First-principles data

| Crystal | Symmetry | System | experiment | Functional | Remark | Result |
|---|---|---|---|---|---|---|
| In3GaP3As | Cm | - | - | SevenNet-0 (machine-learned potential) | - | ΔHf -0.2 eV/atom |
| Cd2AsPSe6 | - | neutral selenium on the cadmium site (site 2 of 2) in a sheet, 30-atom cell, from the pure elements | - | GGA-PBEsol | - | defect formation enthalpy ΔHf 2.5 eV |
| SnSi5C6 | #156 | - | - | GFN1-xTB (tight binding) | - | bulk modulus B0 200 GPa |
| (11-20)-oriented TiNbAlC surface | #164 | 7.7 Å film | - | r²SCAN | - | calculated bandgap energy 0.0 eV |
| (001)-oriented NiNbO4 surface | #13 | 7.5 Å film | - | r²SCAN | - | net magnetic moment μ 0.2 μB/atom |
| ScGaN2 | #166 | neutral nitrogen vacancy, 28-atom cell | - | GGA-PBE | - | calculated largest energy gap near the Fermi level 0.798 eV; calculated electronic gap between occupied and empty levels 0.000 eV |
| HfMoN2 | #187 | - | - | LAK | - | density of states within about 0.4 eV of the Fermi energy 0.395 states/eV per atom |
| ThReB4 | #65 | tungsten incorporated on the rhenium sublattice, 1 in 4 | - | LDA | doubtful: it includes the strain energy of another functional's geometry | ΔE_sub 0.2 eV |
| MgO | - | (110) thin film, about 8 Å thick | - | GGA-PBE | - | electron affinity χ 2.5 eV |
| tetragonal ZrAl3 | - | neutral aluminum vacancy (site 1 of 3), 40-atom cell, Al-rich | - | LDA | doubtful: it includes the strain energy of another functional's geometry | defect formation enthalpy ΔHf 2.2 eV |
| LuScSbBi | #160 | - | - | GGA-PBE | - | ΔHf -0.8 eV/atom |
| IrRhAl4 | I4/mmm | Zn substituting for Rh, 1 in 4 | - | PBE+rVV10L | doubtful: it includes the strain energy of another functional's geometry | ΔE_sub 2.6 eV |
| (11-20)-oriented AgCrS2 surface | #160 | 6.9 Å film | - | LDA | - | highest spin magnetic moment among all atomic sites 3.054 Bohr magnetons |
| Cd2MgZn7Te10 | #6 | - | - | LDA | doubtful: it includes the strain energy of another functional's geometry | excess enthalpy over a mechanical mixture of R3m CdZn4Te5 and R3m CdMg4Te5 5.851 meV per atom |
| MoSTe | #186 | - | - | r2SCAN+D3(BJ) | - | unit cell dimension a 3.346 angstrom; lattice constant c 13.09 angstrom; calculated density 6.685 g/cm3; average nearest-neighbour interatomic distance 2.518 angstrom; avg. interlayer spacing 6.546 angstrom |
| (110)-oriented beta-CsCl surface | - | 22.5 Å film | bulk CsCl (Pm-3m): band gap = 8.2 eV | HSE06+D3(BJ) | - | calculated bandgap energy 5.3 eV |
| (100)-oriented Sc5InN6 surface | #12 | 6.8 Å film | - | GGA-PBEsol | - | ionization potential 3.8 eV |
| (100)-oriented RuCoAl surface | #107 | 4.3 Å film | - | MACE-MPA-0 (machine-learned potential) | - | γ_surf 2.4 J/m2 |
| (100)-oriented Bi2O2Se surface | #139 | 3.9 Å film | - | LDA | - | γ_surf 0.6 J/m2 |
| B20 CoSi | P213 | (001) surface, 6.6 Å film | CoSi (P213): work function = 4.87 eV (polycrystal) | GGA-PBE | - | electron work function 4.6 eV |
| CdTiPAs | #160 | under +1% of biaxial strain in the (0001) plane (on the ordered crystal's own axes) | - | LAK | - | calculated largest energy gap near the Fermi level 0.774 eV; calculated electronic gap between occupied and empty levels 0.774 eV |
| Mo3ReS8 | #8 | ultrathin sheet, 1 layer | - | PBE+D3(BJ) | - | average nearest-neighbour interatomic distance 2.393 angstrom; out-of-plane distance between the outermost atoms 3.296 angstrom; unit cell dimension a 6.254 angstrom; lattice parameter b 10.94 angstrom |
| (010)-oriented YNbO4 surface | #44 | 6.6 Å film | bulk YNbO4 (monoclinic fergusonite, C2/c): band gap = 4.56 eV (powder, 300 K, diffuse reflectance) | r²SCAN | - | calculated minimum direct band gap 4.703 eV |
| NaSnN | #186 | indium incorporated on the tin sublattice, 1 in 8 | - | r²SCAN | - | ΔE_sub 0.7 eV |
| hcp Mg | #194 | neutral vacancy, 36-atom cell | - | vdW-DF | - | density of states within about 0.4 eV of the Fermi energy 0.398 states/eV per atom |
| (11-20)-oriented MgZnO2 surface | #156 | 4.9 Å film | - | GGA-PBE | - | ionization potential 5.4 eV |
| GaAl2N3 | P3m1 | Sc substituting for Al (site 4 of 4), 25% Sc | - | LDA | - | unit cell dimension a 3.165 angstrom; lattice constant c 15.37 angstrom; ⟨dNN⟩ (dopant site, 4-fold coordination) 2.018 angstrom; volume change per atom 5.421 % |
| (100)-oriented RuCuAl4 surface | #11 | 8.2 Å film | - | GGA-PBE | - | electron work function 4.2 eV |
| Pt2SSe2Te | #156 | ultrathin sheet, 1 layer | - | LDA | doubtful | ionization potential 5.4 eV |
| Ga5InAs6 | #156 | neutral lithium at an interstitial site, 36-atom cell | - | r²SCAN | - | calculated largest energy gap near the Fermi level 0.523 eV; calculated electronic gap between occupied and empty levels 0.000 eV |
| (010)-oriented La2FeO2S2 surface | #12 | 3.9 Å film | - | PET-OMat-S (machine-learned potential) | - | γ_surf 0.7 J/m2 |
| HfGeO4 | #65 | neutral hafnium vacancy, 24-atom cell | - | GGA-PBEsol | doubtful: the moment doesn't fit the electron count, so bands are partly filled on this k-mesh | net magnetic moment of the simulation cell (spin only) 3.547 Bohr magnetons; highest spin magnetic moment among all atomic sites 0.473 Bohr magnetons |